DFT results

Formula & Symmetry & Case & Theory & Remark & Result & measured \\
\hline
triclinic Lu3YAc4O12 & P-1, triclinic & start: r²SCAN & GW (G0W0@r²SCAN) & - & computed energy band gap 6.25 eV & - \\
KBiS2 & R-3m & - & DFT-HSE06 & - & computed direct band gap 2.46 eV & KBiS2 (alloy, Fm-3m): band gap 1.23 eV (diffuse reflectance) \\
cubic Na6TiI8 & Fm-3m, cubic & - & DFT-r2SCAN & - & formation energy -1.36 eV atom⁻¹ & - \\
monoclinic Co2Pt4Ga & C2/m, monoclinic & - & DFT-r2SCAN & - & formation energy -0.28 eV atom⁻¹ & - \\
trigonal K2PtF6 & P-3m1, trigonal & - & DFT-r2SCAN & - & total magnetic moment per atom 0.00 Bohr magnetons per atom & - \\
tetragonal MgVMnH6 & P4/nmm, tetragonal & - & DFT-r2SCAN & - & total magnetic moment per atom 0.22 Bohr magnetons per atom & - \\
Tl2NiCoCl6 & P21/m & - & r²SCAN+U+rVV10 & the magnetic order is undecided & largest atomic magnetic moment 2.66 Bohr magnetons; μ0M 0.00 T; min(E_non-FM) − EFM -1 meV per magnetic atom & - \\
LiOsO3 & R-3 & - & DFT-r2SCAN & - & ρ_calc 7.53 g cm⁻³; decomposition energy (negative if stable) 67 meV per atom; atomisation energy per atom 5.09 eV atom⁻¹ & - \\
monoclinic BaMoF5 & C2/c, monoclinic & - & DFT-PBEsol & - & formation energy -2.90 eV atom⁻¹ & - \\
Cs2PbBrF5 & Cm & - & r²SCAN+rVV10 & - & total magnetic moment per atom 0.00 Bohr magnetons per atom & - \\
tetragonal Cu2In2TiS4 & P42/mcm, tetragonal & - & DFT-r2SCAN & - & total magnetic moment per atom 0.00 Bohr magnetons per atom & - \\
hexagonal RuBe2 & P-62m, hexagonal & - & DFT-r2SCAN & - & ρ_calc 6.26 g cm⁻³; atomisation energy per atom 4.61 eV atom⁻¹; N(EF) 0.459 per eV per atom & - \\
NbCoAl & Cmcm & - & DFT-r2SCAN & - & shear modulus G 95 GPa; E 240 GPa & - \\
B3 CaSe & - & - & DFT-r2SCAN & - & formation energy -2.02 eV atom⁻¹ & CaSe (Fm-3m): formation enthalpy -88 kcal/mol, or -1.91 eV/atom (298 K) \\
PtSeS & P212121 & - & r²SCAN+D4 & - & volume 21.7 Å^3/atom & - \\
tetragonal BaLaCo2O6 & P42/mmc, tetragonal & - & DFT-r2SCAN & - & total magnetic moment per atom 0.50 Bohr magnetons per atom & Ba0.5La0.5CoO3 (P4/mmm): saturation moment per atom 0.4 μB (5 K, SQUID magnetometry) \\
cubic Cs2KScBr6 & Fm-3m, cubic & - & DFT-r2SCAN & - & volume 38.1 Å^3/atom & - \\
rhombohedral Ba2Cd2As2Se & R-3m, rhombohedral & - & DFT-PBE & - & volume 30.6 Å^3/atom & - \\
cubic Ba2PtTe & Fm-3m, cubic & - & r²SCAN+rVV10 & - & total magnetic moment per atom 0.00 Bohr magnetons per atom & - \\
rhombohedral Ba2AsBr & R-3m, rhombohedral & - & G0W0 with the Bethe-Salpeter equation (from r²SCAN) & - & computed optical gap E_opt from G_0W_0 plus the Bethe-Salpeter equation 2.02 eV; lowest zero-momentum exciton energy EX (G0W0/BSE) 2.02 eV; computed binding energy of the exciton associated with the optical gap 0.25 eV & - \\
Cs2Si2S5 & I-42m & - & r²SCAN+rVV10 & - & formation energy -1.18 eV atom⁻¹ & - \\
tetragonal Ta4AlGe & P4/nbm, tetragonal & - & DFT-PBE & - & volume 17.1 Å^3/atom & - \\
triclinic CuWO4 & P-1 & - & DFT-PBEsol & - & formation energy -1.63 eV atom⁻¹ & formation enthalpy -1105 kJ/mol (298 K) \\
tetragonal LiCoPtAl4 & P4/mmm, tetragonal & - & DFT-PBE & - & computed energy band gap 0.00 eV & - \\